Ta$_{2}$MoLi (P4/mmm) was studied in PET-MAD-S 1.6 (machine-learned potential), where its cell volume per atom equals 16.3 Å3/atom.
La$_{2}$ZrNbGe$_{2}$ (Immm) was studied in r²SCAN, where its lowest zone-centre optic mode frequency (negative when imaginary) equals 72.36 cm^-1.
Within HSE06, ZrV3P2 (I4mm) is found to have a calculated band gap of 0.00 eV.
hexagonal MoTe$_{2}$ (-0.5% strain applied along the [11$\bar{2}$0] axis) was studied in LDA, where its calculated lowest direct band-gap energy E$_{dir}$ equals 1.006 eV. Experimentally, MoTe2 (P63/mmc) has a smallest direct gap of 1.06 eV (roughly, as the A exciton's energy, at an unstated temperature, by spectroscopic ellipsometry, on exfoliated multilayer flakes).
Within HSE06, Mg2Cd3Se5 (R3m) is found to have a calculated lowest direct band-gap energy E$_{dir}$ of 2.067 eV.
GeNi3Si2 (P4mm) was studied in HSE06, where its cell volume per atom equals 12.5 Å3/atom.
Within PBEsol, BaCa$_{2}$PAs (P4mm) is found to have a mean electronic dielectric constant ε$_{∞}$ of 6.574, an orientationally averaged refractive index in the long-wavelength limit of 2.564 and an optical birefringence (extraordinary minus ordinary) of 0.009.
RbLiMgS$_{2}$ (I$\bar{4}$m2) was studied in MACE-MPA-0+D3(BJ) (machine-learned potential), where its lowest zone-centre optic mode frequency (negative when imaginary) equals 60.52 cm^-1.
Within Stillinger-Weber (force field), Zn$_{3}$SeTe$_{2}$ (Pmm2) is found to have a cell volume per atom of 26.5 Å3/atom.
ordered MgS$_{0.5}$Se$_{0.5}$ (R$\bar{3}$m) was studied in r²SCAN, where its lattice constant a equals 3.768 Å, its lattice constant c equals 18.47 Å, its calculated density equals 3.502 g/cm^3, its average nearest-neighbour interatomic distance equals 2.648 Å, its shortest S–neighbor distance in the first coordination shell equals 2.631 Å and its longest S–neighbour distance in the first coordination sphere equals 2.631 Å.
ordered HfSe$_{1.75}$S$_{0.25}$ (Cm) was studied in r²SCAN+rVV10, where its hole effective mass (harmonic mean over directions) equals 0.287 m0.
Within r²SCAN+SOC, ordered HgS$_{0.25}$Se$_{0.5}$Te$_{0.25}$ (R3m) is found to have a cell volume per atom of 29.7 Å3/atom.
Ta$_{2}$VMo$_{3}$ (P4/mmm) (fixed Ta$_{2}$NbMo$_{3}$ cell) was studied in LDA, where its calculated band gap equals 0.00 eV.
Ca2Zn3CdSe4Te2 (P1) was studied in MACE-MPA-0+D3(BJ) (machine-learned potential), where its heat of formation equals -0.93 eV/atom.
Within PBEsol, NaHClBr (Cm) is found to have a transverse wave speed c$_{T}$ in a polycrystalline solid of 1.153 km s⁻¹ and a θ$_{D}$ from the mean sound velocity of 131.8 K.
Within PET-OMAD-S (machine-learned potential), Ti2AuB2 (Cmmm) (remark: without LO-TO splitting) is found to have a highest Γ-point phonon frequency of 815 cm^-1.
Rh$_{4}$Ni (Immm) was studied in MACE-MPA-0 (machine-learned potential), where its Voigt–Reuss–Hill shear modulus equals 121.8 GPa, its Hill-averaged Young's modulus equals 317.3 GPa, its Poisson's ratio (Hill) equals 0.302, its longitudinal wave velocity of the polycrystalline aggregate equals 6.127 km s⁻¹, its transverse wave speed c$_{T}$ in a polycrystalline solid equals 3.263 km s⁻¹ and its θ$_{D}$ from the mean sound velocity equals 454.2 K.
SrMg$_{4}$S$_{5}$ (C2/m) was studied in r²SCAN (remark: without LO-TO splitting), where its highest Γ-point phonon frequency equals 327 cm^-1.
ScHfTaO6 (P42nm) (+3% uniaxial strain along [100]) was studied in PBEsol, where its lowest zone-centre optic mode frequency (negative when imaginary) equals 59.72 cm^-1, its mean electronic dielectric constant ε$_{∞}$ equals 5.135 and its orientationally averaged refractive index in the long-wavelength limit equals 2.266.
Y2GeBrCl (C2/m) was studied in HSE06+D3(BJ), where its cell volume per atom equals 26.6 Å3/atom.
Nb5Ta2 (R-3m) was studied in PET-OMAD-S (machine-learned potential), where its heat of formation equals 0.00 eV/atom.
GePb$_{5}$C$_{2}$ (P3m1) was studied in AM05, where its calculated band gap equals 0.00 eV.
Within PBEsol, B2 RhAl (Pm-3m) (+2% biaxial strain in the (111) plane, other dimensions held) is found to have a lowest zone-centre optic mode frequency (negative when imaginary) of 253.7 cm^-1.
ZrMn$_{2}$O$_{6}$ (P$\bar{3}$1m) (pressurized to 2.5 GPa) was studied in HSE06 (remark: not the ground state), where its cell volume per atom equals 10.2 Å3/atom.